Simulation summary

When AlHfZr [Ima2, orthorhombic] is calculated with DFT (LDA), the heat of formation is -0.28 eV per atom.
We ran DFT-PBEsol on O6Ti3V [Pm, monoclinic] and found that its DOS near E_F (about ±0.2 eV) is 0.450 states/eV per atom, its degree of spin polarisation around E_F is 0.70 % and its maximum local spin moment is 0.230 Bohr magnetons.
We ran DFT-r2SCAN on YAl3N4 [Cmmm] and found that its heat of formation is -1.31 eV per atom.
We ran DFT-PBEsol on ordered MnS0.5Se0.5 [P3m1, trigonal] (+1.6% (10-10) biaxial strain, out-of-plane dimension fixed) (remark: not the ground state; doubtful) and found that its DOS near E_F (about ±0.2 eV) is 0.326 states/eV per atom and its degree of spin polarisation around E_F is -36.77 %.
When half-Heusler titanium cobalt antimonide (-2.4% (111) biaxial strain) is calculated with GW (G0W0@PBE), the calculated band-gap energy is 1.36 eV.
We ran GLLB-SC on an atomically thin sheet of HgPbSe2 and found that its calculated E_g (direct) is 0.879 eV.
When ordered Ga0.5Al0.5N [P3m1, trigonal] (+1% (11-20) biaxial strain) is calculated with HSE06@PBE, the calculated band-gap energy is 4.01 eV.
We ran DFT-PBE on Fe5Ge2HfSn2 [Cm, monoclinic] and found that its mean bond length between the Hf site and its 11 nearest neighbours is 2.715 Å.
When Hf4Si5Ti4 [Cmmm, orthorhombic] is calculated with MACE-MPA-0 (machine-learned potential) (remark: doubtful: it relaxed to a cell whose proportions differ from the given one's by over 8%), the heat of formation is -0.32 eV per atom.
We ran DFT-PBE on ordered Ba0.5Ca0.5TiO3 [P4mm, tetragonal] and found that its atomic volume is 13.1 Å³/atom.
When tetragonal tin monoxide is calculated with vdW-DF-C09, the heat of formation is -1.52 eV per atom. Experimentally, it has a formation enthalpy of -285.8 kJ/mol (298 K).
We ran DFT (LDA) on Co6Ge6Zr [P6/mmm, hexagonal] (-1.5% (0001) biaxial strain) and found that its DOS near E_F (about ±0.4 eV) is 0.719 states/eV per atom, its strain energy is 7.075 meV/atom and its ⟨σ_∥⟩ (tension positive) is -6.203 GPa.
When α-GeSe [Pnma] (-1% biaxial strain in the (100) plane) is calculated with rVV10, the cell parameter a is 11.36 Å, the b is 3.912 Å, the unit-cell edge length c is 4.440 Å, the D_calc is 5.103 g/cm3, the mean distance to the closest neighbouring atom is 2.619 Å and the minimum first-shell coordination distance d_min of Ge is 2.619 Å. Experiment gives GeSe (orthorhombic black-phosphorus-like, Pnma) a = 10.82, c = 4.403 Å (Pnma setting, X-ray diffraction, on the paper's own axes). Experiment gives unstrained GeSe (orthorhombic, Pnma) a density of 5.6 g/cm³ (298 K).
We ran PET-OMAD-S (machine-learned potential) on strontium zirconate (SrZrO3) [Cmcm, orthorhombic] and found that its atomic volume is 13.7 Å³/atom. In experiments on SrZrO3 (Pnma), the volume is 13.79 Å³/atom (diffraction).
When fergusonite yttrium niobate [C2/c, monoclinic] is calculated with HSE06@PBE, the calculated band-gap energy is 5.57 eV. As measured, it has an optical gap of 4.1 eV (absorbance spectrum).
We ran PBE+U on Co3Mn2O8Ru [C2/m, monoclinic] and found that its atomic volume is 11.2 Å³/atom.
When GeLa2O7Si [Cm, monoclinic] (fixed In2GeSiO7 cell) is calculated with DFT-PBEsol, the CBM effective mass is 0.61 m_e.
We ran PET-OMat-S (machine-learned potential) on P4Ta3Ti [Pm-3m, cubic] and found that its longitudinal acoustic velocity (polycrystalline average) is 5.413 km/s, its polycrystalline shear wave velocity is 2.834 km/s and its elastic-constant Debye temperature T_D is 374.3 K.
When wurtzite lithium chloride is calculated with MACE-MPA-0+D3(BJ) (machine-learned potential), the modulus of rigidity (Hill average) is 7.43 GPa, the Young's modulus (Voigt–Reuss–Hill average) is 20.32 GPa, the c11 is 37.47 GPa, the c12 is 24.17 GPa, the c13 is 19.13 GPa and the c33 is 33.10 GPa. In the lab, LiCl (Fm-3m) shows a shear modulus of 19.3 GPa. In the lab, LiCl (NaCl structure, Fm-3m) shows a Young's modulus of 47.97 GPa (polycrystal, 298 K, Voigt-Reuss-Hill average of single-crystal constants, from single-crystal elastic constants).
We ran DFT-PBEsol on AgF6PdRb2 [I4/mmm, tetragonal] (-3% strain along [001], no Poisson relaxation) and found that its mean distance to the closest neighbouring atom is 2.253 Å, its minimum first-shell coordination distance d_min of Ag is 2.199 Å and its longest Ag–X distance (X = first-shell neighbor) is 2.251 Å.
When Na2Mn3VO8 [R-3m] (at 8 GPa) is calculated with DFT-PBEsol, the calculated band-gap energy is 0.00 eV.
We ran DFT-r2SCAN on 4H-silicon carbide [P63mc, hexagonal] (initial symmetry P63mc) (remark: doubtful: it includes the strain energy of another functional's geometry) and found that its relative energy vs. the R3m polymorph is 0.20 meV/atom.
We ran HSE06@PBE on ordered Mg0.5Zn0.5O [P-4m2, tetragonal] (-1.6% (110) biaxial strain) and found that its calculated E_g (direct) is 3.593 eV. In the lab, Mg0.5Zn0.5O (alloy, P63mc) shows a band gap of 4.5 eV (film).
We ran AM05 on Cu2CdSnTe2S2 [Fmm2] (+3% biaxial strain in the (001) plane) and found that its calculated band-gap energy is 0.00 eV.
We ran LAK on ordered Cs0.5K0.5 [Pm-3m, cubic] (-2% (001) biaxial strain) and found that its DOS near E_F (about ±0.2 eV) is 0.887 states/eV per atom, its mean Fermi speed is 4.761 10⁵ m/s, its strain energy is -0.107 meV/atom and its ⟨σ_∥⟩ (tension positive) is 0.013 GPa.
When molybdenum monoarsenide (MoAs) [I41md, tetragonal] is calculated with DFT-PBEsol, the D_calc is 8.918 g/cm3, the mean distance to the closest neighbouring atom is 2.536 Å, the cell parameter a is 3.327 Å, the unit-cell edge length c is 11.50 Å and the mean bond length between the Mo site and its 6 nearest neighbours is 2.539 Å.
When Ag2Si2Sr [I4/mmm, tetragonal] (+2% (001) biaxial strain) is calculated with DFT-PBEsol (remark: doubtful), the strain energy is 5.521 meV/atom.
When L12 FeNi3 (uniaxial strain ε = +1% along [001]) is calculated with DFT-r2SCAN, the net spin moment is 1.32 Bohr magnetons per atom. Measurements on unstrained FeNi3 (Cu3Au type, Pm-3m) find a saturation moment per atom of 1.2 μB (ordered, approximate).
We ran DFT-PBE on NiSn2Zn [P-3m1, trigonal] (-3% (0001) biaxial strain) and found that its density of states at the Fermi level is 0.418 states/eV per atom, its mean Fermi speed is 8.430 10⁵ m/s and its ⟨σ_∥⟩ (tension positive) is -4.916 GPa.
We ran HSE06+D3(BJ) on Ag2H2OSe [Pm] (+1.5% shear strain between [010] and [100]) (remark: doubtful: the step to a band edge, which was taken from another method's bands, may not hold here) and found that its calculated E_g (direct) is 0.556 eV.
When ordered Al1.5Ga0.5S3 [R3, rhombohedral] is calculated with DFT-PBEsol, the heat of formation is -0.97 eV per atom.
When Ca2P [R-3m, rhombohedral] (-0.5% (0001) biaxial strain) is calculated with DFT (LDA), the atomic volume is 32.3 Å³/atom.